Simulation summary

At the r2SCAN level, the (310) surface of FeCo4Al (space group C2/m) shows a work function of 4.76 eV.

At the r2SCAN level, NiPt$_{2}$Be$_{3}$ (10$\bar{1}$1) (space group P$\bar{3}$m1) shows a work function of 4.84 eV.

According to r2SCAN, a (311)-oriented surface of Heusler HoPd2Sn has a work function of 3.93 eV.

At the PBEsol level, MgPd$_{5}$Te (112) (space group P4/mmm) shows a work function of 4.70 eV.

At the r2SCAN level, BaNi$_{5}$Ga$_{3}$ (0001) (space group P$\bar{6}$m2) (spin-paired calculation) shows a work function of 1.79 eV.

At the PBEsol level, Hf$_{2}$ReZn (331) (space group Fm$\bar{3}$m) shows a work function of 4.03 eV.

At the r2SCAN level, the (211) surface of D03 Fe3Co (space group Fm-3m) shows a work function of 4.21 eV.

According to r2SCAN+rVV10, VTc$_{2}$As (110) (space group Fm$\bar{3}$m) has a work function of 4.51 eV.

At the r2SCAN level, the (101) surface of ScB2 (space group I41/amd) shows a work function of 2.51 eV. In experiments on ScB2 (P6/mmm), the work function is 2.9 eV (Richardson constant 4.6 A/cm2K2).

At the r2SCAN level, LaMo$_{6}$Te$_{8}$ (01$\bar{1}$2) (space group R$\bar{3}$) shows a work function of 4.92 eV.

At the r2SCAN level, ordered TiGa$_{0.5}$Al$_{0.5}$ (221) (space group P4/mmm) shows a work function of 4.03 eV.

According to r2SCAN, hexagonal hafnium diboride (10$\bar{1}$2) has a work function of 4.05 eV. In experiments on HfB2 (P6/mmm), the work function is 3.54 eV (extrapolated to 0 K from linear high-temperature dependence).

At the r2SCAN level, the (140) surface of K2Pt8P (space group Amm2) shows a work function of 4.18 eV.

According to r2SCAN, HfZr$_{2}$ (30$\bar{3}$1) (space group P6/mmm) has a work function of 3.29 eV.

According to r2SCAN, the (0001) surface of Ni3InGa3 (space group P-3m1) (no spin) has a work function of 4.31 eV.

According to r2SCAN, the (10-1) surface of Sc2Nb2N5H (space group C2) has a work function of 1.90 eV.

According to r2SCAN, W$_{4}$ReB$_{2}$P (001) (space group I4/mcm) has a work function of 4.52 eV.

At the r2SCAN level, Mn$_{2}$CoSn$_{3}$ (010) (space group Cmmm) shows a work function of 4.28 eV.

At the r2SCAN level, the (331) surface of Ni2AlSi (space group Fm-3m) (no spin) shows a work function of 4.87 eV.

According to PBEsol, BaCoGa$_{6}$ (001) (space group P4/mmm) (spin-paired calculation) has a work function of 2.50 eV.

At the r2SCAN level, the (211) surface of Lu6Nb2C7 (space group Fm-3m) shows a work function of 3.02 eV.

According to r2SCAN, the (210) surface of V3O (space group P42/mnm) has a work function of 3.85 eV.

At the r2SCAN level, the (001) surface of PrRhSi (space group P4/nmm) shows a work function of 2.54 eV.

At the r2SCAN level, the (20$\bar{2}$3) face of chromium monoarsenide (CrAs) (space group P6$_{3}$/mmc) shows a work function of 4.74 eV.

At the r2SCAN level, Sn$_{5}$As$_{6}$ (01$\bar{1}$3) (space group P$\bar{3}$m1) shows a work function of 4.55 eV.

At the r2SCAN+rVV10 level, Ba$_{3}$ScRuAsO$_{4}$ (001) (space group P4/nmm) shows a work function of 1.08 eV.

According to r2SCAN, CaTbFeCoSi$_{4}$ (100) (space group P2$_{1}$/m) has a work function of 2.60 eV.

At the PBEsol level, Ti$_{3}$C (01$\bar{1}$3) (space group P$\bar{3}$m1) shows a work function of 3.80 eV.

At the r2SCAN level, HfZr$_{2}$Ni$_{2}$ (100) (space group P4/mbm) (spin-paired calculation) shows a work function of 3.85 eV.

At the r2SCAN level, the (031) surface of Ta3Be2Si (space group Fddd) shows a work function of 4.67 eV.

According to r2SCAN+rVV10, the (201) face of iridium ditelluride (IrTe$_{2}$) (space group Pa$\bar{3}$) has a work function of 4.75 eV. As measured, IrTe2 (P-3m1) has a work function of 5.3 eV (single crystal, (001) face, 298 K, photoemission secondary-electron edge).

According to r2SCAN+rVV10, the (110) surface of Ba7Bi3 (space group I4/mmm) has a work function of 2.14 eV.